Simulation summary

LiGe$_{2}$Br$_{5}$ (#44); r2SCAN meta-GGA; high-frequency dielectric constant ε$_{∞}$ (r2SCAN): 5.09
FeCrO$_{3}$ (#161); r2SCAN+U; E$_{form}$: -2.03 eV/atom
BiPtO (#129); Meep, on r2SCAN; contrast of the reticle's dense line/space pattern: 95.2 %; mask-induced best-focus difference between two pitches: 7.4 nm
MgGa$_{2}$GeN$_{4}$ (#31); r2SCAN meta-GGA; V/N: 11.5 A^3/atom
Ag$_{2}$Te$_{3}$ (#166), (11$\bar{2}$6) face; r2SCAN+rVV10; E$_{vac}$ − E$_{F}$: 5.01 eV
TlSc$_{4}$Te$_{7}$ (#164); r2SCAN meta-GGA; net magnetization: 0.00 Bohr magnetons per atom
YSc$_{4}$O (#63); isotropic Eliashberg theory in r2SCAN; superconducting critical temperature T$_{c}$ from the isotropic Eliashberg equations: 0.6 K
KCu$_{4}$Se$_{3}$ (#123); r2SCAN meta-GGA; V/N: 19.4 A^3/atom
Ga$_{2}$Te$_{5}$ (#36), (011) face; r2SCAN+rVV10 (remark: may be polar); surface energy γ: 0.37 J m-2
Y$_{2}$Sc$_{3}$Se$_{5}$ (#156); r2SCAN meta-GGA; E$_{form}$: -1.90 eV/atom
MgTe (#194), temperature: 300; Boltzmann equation in PET-MAD, on a structure that the potential relaxed and DFT didn't; relative weight of the Wigner coherence term in κ$_{lat}$ at 300 K (BTE with an ML interatomic potential): 3.40 %; four-phonon scattering fraction for heat-carrying phonons at 300 K (BTE, MLIP): 7.8 %; phonon mean free path at 50% cumulative lattice thermal conductivity at 300 K (BTE, machine-learning potential): 15.2 nm; 300 K lattice thermal conductivity (LTC) along a from the Peierls–Boltzmann equation using a machine-learned potential: 3.09 W/m-K; MLIP-BTE κ$_{l}$ ∥ b at 300 K: 3.09 W/m-K; phonon thermal conductivity along the c axis at 300 K from the BTE with an ML potential: 4.24 W/m-K
CsRb$_{2}$Hf$_{3}$Ge$_{3}$TaO$_{16}$ (#8); r2SCANh; theoretical minimum direct band gap: 5.37 eV; calculated density: 4.55 g/cm3; energy relative to competing phases: 37 meV per atom
CsTlBa2V2O8 (P21); r2SCAN meta-GGA; V/N: 17.9 A^3/atom
VSi$_{2}$ (#68); r2SCAN meta-GGA; B$_{0}$: 189 GPa [observed: VSi2 (P6222): bulk modulus 167.2 GPa (single crystal, Hill average of measured single-crystal elastic constants)]
PaTcGe (Pnma); r2SCAN meta-GGA; theoretical VBM–CBM gap: 0.00 eV
LiLaInNbN$_{4}$ (#82); HSE06 hybrid DFT; theoretical minimum direct band gap: 3.56 eV; theoretical band gap in the presence of spin-orbit coupling: 3.05 eV
C$_{2}$H$_{2}$B$_{3}$N$_{3}$ (#160), (11$\bar{2}$0) face; r2SCAN+rVV10; surface energy γ: 3.71 J m-2
Ca$_{2}$InGa$_{2}$Si$_{3}$O$_{12}$F (#11); r2SCAN, without spin-orbit coupling, over all directions; CBM effective mass: 0.46 m_e
SmNi2B2C (I4/mmm, #139); r2SCAN meta-GGA; B$_{0}$: 189 GPa
Pb$_{2}$Fe$_{2}$Si$_{2}$O$_{9}$ (#55), temperature: 300; Boltzmann equation in PET-OMat, on a structure that the potential relaxed and DFT didn't; average lattice thermal conductivity at 300 K from the Boltzmann transport equation with a machine-learned potential: 1.75 W/m-K; lattice thermal conductivity (LTC) along the highest-LTC direction, MLFF-based BTE, 300 K: 2.20 W/m-K; lowest directional lattice thermal conductivity at 300 K from the Boltzmann transport equation with a machine-learning interatomic potential: 1.36 W/m-K; κ$_{ph}$ anisotropy ratio (max/min, 300 K, MLFF + BTE): 1.62; average isotopically pure lattice thermal conductivity at 300 K (BTE, machine-learning potential): 1.75 W/m-K; average phonon linewidth-to-frequency ratio at 300 K from the Boltzmann transport equation with a machine-learned interatomic potential: 3.20 %
NiBe (#221), start: PBEsol; G0W0@PBEsol; electron lifetime at 2 eV (G0W0 on PBEsol): 5.9 fs; electron inelastic mean free path at 2 eV (G0W0 on top of PBEsol): 6.6 nm; PBEsol+G0W0 quasiparticle lifetime of holes 2 eV below the Fermi level: 5.8 fs; hole λ$_{inel}$ (2 eV, G₀W₀ on PBEsol): 1.2 nm; electron inelastic mean free path at 5 eV (G0W0 on top of PBEsol): 1.4 nm
Zr$_{3}$Nb$_{2}$Ge$_{3}$ (#193), (10$\bar{1}$2) face; r2SCAN meta-GGA; E$_{vac}$ − E$_{F}$: 3.96 eV
Cu7Ag (Fm-3m); r2SCAN meta-GGA; calculated density: 9.38 g/cm3; energy relative to competing phases: 71 meV per atom; E$_{coh}$ per atom: 3.70 eV/atom; electronic DOS g(E$_{F}$): 0.28 per eV per atom
Bi$_{3}$Co$_{3}$O$_{11}$ (#201), gap: HSE06, wavelength: 248, period: 100, width: 30, height: 150; Meep, on r2SCAN; wire-grid extinction ratio (ER) at λ = 248 nm: 27.4 dB; WGP transmission T (λ = 248 nm): 45 %